First-principles data

DFT-HSE06 gives LaRbSe2 (R-3m) a volume of 34.3 Å³ per atom. Measurements on it find a volume of 33.60 Å³/atom (153 K, diffraction). DFT-PBEsol gives Bi4S2Te (R3m) a volume of 29.3 Å³ per atom. DFT-PBE gives Y5Co2 (C2/c) a volume of 25.1 Å³ per atom. DFT-r2SCAN predicts that Cu3Mo2Cl9 (Cm) has a volume of 22.8 Å³ per atom. DFT-r2SCAN gives Li2NbO6Os (R3) a volume of 10.2 Å³ per atom. DFT-r2SCAN gives Na2O6OsRu (P2_1/c) a volume of 10.7 Å³ per atom. vdW-DF3-opt2 gives K2NaAlP2 (Ibam) a volume of 24.6 Å³ per atom. DFT-HSE06 gives F6KRb2Tl (Fm-3m) a volume of 20.4 Å³ per atom. DFT-r2SCAN predicts that O4PtRh2 (I4_1/amd) has a volume of 11.2 Å³ per atom. DFT-HSE06 gives AgBiF4 (P-6) a volume of 14.1 Å³ per atom. r²SCAN+U predicts that Cl3Ti (P-1) has a volume of 25.7 Å³ per atom. Experimentally, Cl3Ti (R-3) has a volume of 24.04 Å³/atom (diffraction). DFT-r2SCAN predicts that CuMnNaSe2 (P3m1) has a volume of 20.8 Å³ per atom.